Calculated properties

the Ba-Ir-Rh-In compound BaIrRh2In4 (R-3m) (+4.5% biaxial strain in the (11-20) plane) was studied in DFT (r2SCAN), where its c equals 32.24 Å, its crystallographic density D_x equals 8.592 g/cm3, its average nearest-neighbor distance equals 2.847 Å, its minimum first-shell coordination distance d_min of Ir equals 2.770 Å, its maximum distance from Ir to its first-shell neighbors equals 2.887 Å and its lattice strain perpendicular to the (11-20) planes equals -2.764 %.
NbV2P (Cmcm) was studied in DFT (PBEsol), where its atomic volume equals 13.8 Å³/atom.
Within DFT (PBEsol), CNTi2 (C2/m) (-3% uniaxial strain along [100]) is found to have an atomic volume of 9.5 Å³/atom.
AgGe2Te3 (C2/c) (-2% biaxial strain in the (010) plane) was studied in DFT (LDA), where its calculated band gap equals 0.00 eV.
Within r2SCAN+D3(BJ), S2Se4Ti2W (P3m1) (-1% biaxial strain in the (0001) plane) is found to have a lattice strain perpendicular to the (0001) planes of 0.326 %.
the barium vanadium manganese phosphide BaVMnP2 (I-4m2) was studied in rVV10 (remark: doubtful), where its DOS near E_F (about ±0.2 eV) equals 0.582 states/eV per atom, its degree of spin polarisation around E_F equals -38.51 %, its shear modulus (VRH average) equals 35.87 GPa, its Young's modulus (Voigt–Reuss–Hill average) equals 89.82 GPa, its elastic constant C11 equals 89.05 GPa and its elastic constant C12 equals 36.52 GPa.
the Co-Ni compound Co2Ni (Pnma) was studied in vdW-DF-C09, where its DOS near E_F (about ±0.4 eV) equals 1.150 states/eV per atom, its degree of spin polarisation around E_F equals -61.01 % and its largest local magnetic moment (spin contribution) equals 1.624 μ_B.
Within DFT (LDA), the Fe-Rh-Pd compound FeRhPd2 (P4/mmm) (spins parallel) is found to have a DOS near E_F (about ±0.4 eV) of 1.085 states/eV per atom, a degree of spin polarisation around E_F of -16.02 % and a largest local magnetic moment (spin contribution) of 3.155 μ_B.
the Y-Au-Al compound Y4AuAl3 (Pmm2) was studied in DFT (r2SCAN), where its crystallographic density D_x equals 5.351 g/cm3, its average nearest-neighbor distance equals 2.910 Å, its a-axis length equals 3.890 Å, its b lattice parameter equals 4.426 Å, its c equals 11.42 Å and its average of the 9 shortest interatomic distances from the Au site equals 3.017 Å.
Within MACE-MPA-0 (machine-learned potential), AlBa2BrO3 (P4/nmm) (remark: without LO-TO splitting) is found to have a highest-frequency Γ mode without LO–TO splitting of 688 cm⁻¹.
VPt3 (Pm-3m) (+1% biaxial strain in the (001) plane) was studied in DFT (r2SCAN), where its atomic volume equals 15.1 Å³/atom. Experimentally, unstrained VPt3 (Pm-3m) has a volume of 14.59 Å³/atom (diffraction).
the Ti-Nb-Mo compound TiNb2Mo3 (Cmmm) (-0.75% biaxial strain in the (010) plane) was studied in BEEF-vdW, where its DOS near E_F (about ±0.2 eV) equals 1.069 states/eV per atom, its strain energy E_s equals 1.230 meV atom⁻¹ and its average of the two in-plane principal stresses (tension taken as positive) equals -1.578 GPa.
Within PET-OMat-S (machine-learned potential), hafnium germanate (HfGeO4) (P-4m2) is found to have an atomic volume of 10.9 Å³/atom. Experiment gives HfGeO4 (I41/a) a volume of 10.34 Å³/atom (diffraction).
Within DFT (PBEsol), GeN8Si2Sn3 (Cm) (at 5 GPa) is found to have a frequency of the lowest Γ-point optical mode (negative values denote imaginary frequencies) of 101.1 cm⁻¹.
VF4 (P21/c) (spins ferromagnetic) was studied in TPSSh, where its largest local magnetic moment (spin contribution) equals 0.987 μ_B.
Within SevenNet-l3i5+D3(BJ) (machine-learned potential), magnesium silicon nitride (MgSiN2) (Cm) is found to have a ΔH_f of -1.20 eV/atom.
Within r2SCAN+SOC, the zirconium gallium boride Zr2GaB (R-3m) (+1% biaxial strain in the (11-20) plane) is found to have an atomic volume of 17.9 Å³/atom.
YMn3Ga9 (C2/m) was studied in SevenNet-0 (machine-learned potential), where its ΔH_f equals -0.26 eV/atom.
Within DFT (PBEsol), the chromium molybdenum oxide CrMoO6 (P4/mmm) (at 7.5 GPa) is found to have an atomic volume of 12.2 Å³/atom.
GeNb2Si2Ti3Zr (Amm2) was studied in mTASK, where its DOS near E_F (about ±0.2 eV) equals 0.300 states/eV per atom.
Within DFT (PBEsol), gadolinium vanadate (GdVO4) (I41/amd) is found to have an a-axis length of 7.190 Å, a c of 6.300 Å, a crystallographic density D_x of 5.552 g/cm3, an average nearest-neighbor distance of 1.814 Å, a minimum first-shell coordination distance d_min of O of 1.711 Å and a maximum distance from O to its first-shell neighbors of 1.711 Å. Experimentally, GdVO4 (I41/amd) has a = 7.211, c = 6.35 Å (zircon type, X-ray diffraction) and a density of 5.47 g/cm³ (single crystal).
Within DFT (r2SCAN), the Ti-Rh compound TiRh (P4/mmm) (-1.5% uniaxial strain along [001]) is found to have an atomic volume of 14.7 Å³/atom. In the lab, unstrained TiRh (P4/mmm) shows a volume of 14.95 Å³/atom (diffraction).
Pb2FeTaO6 (P4/mmm) was studied in DFT (PBEsol) (remark: not the ground state), where its ΔH_f equals -1.84 eV/atom.
Within DFT (PBEsol), high-temperature V3O5 (C2/c) is found to have a calculated band gap of 0.00 eV. In the lab, V3O5 (semiconducting low-temperature phase, P2/c) shows an optical gap of 0.62 eV (single crystal, 296 K, direct-transition plot, approximate, reflectance).
Within N12, GeS4Zn3 (Pmm2) is found to have a calculated band gap of 1.27 eV.
Within hybrid DFT (HSE06), the Ru-Ga compound RuGa2 (Fddd) (-0.5% biaxial strain in the (001) plane) is found to have a calculated band gap of 0.57 eV. Experiment gives unstrained RuGa2 (Fddd) an optical gap of 0.85 eV (298 K).
Within PET-OMat-S (machine-learned potential), MnAu9Cu2 (P4/mmm) is found to have a frequency of the lowest Γ-point optical mode (negative values denote imaginary frequencies) of 38.73 cm⁻¹.
Within DFT (r2SCAN), ClHOSr (P63mc) is found to have a ΔH_f of -2.36 eV/atom.
the cesium rubidium zinc hydride CsRbZnH4 (Cmcm) was studied in DFT (r2SCAN), where its CBM effective mass equals 0.39 m0.
the Ca-Ag-Ga compound Ca3Ag2Ga (P4/mmm) was studied in hybrid DFT (HSE06), where its calculated band gap equals 0.00 eV.
Within DFT (r2SCAN), the calcium lead tin oxide CaPbSn2O6 (P4/mmm) is found to have a calculated band gap of 2.41 eV.
Within DFT (LDA), Ga2Li2Se3Te (C2) is found to have a calculated minimum direct band gap of 1.864 eV.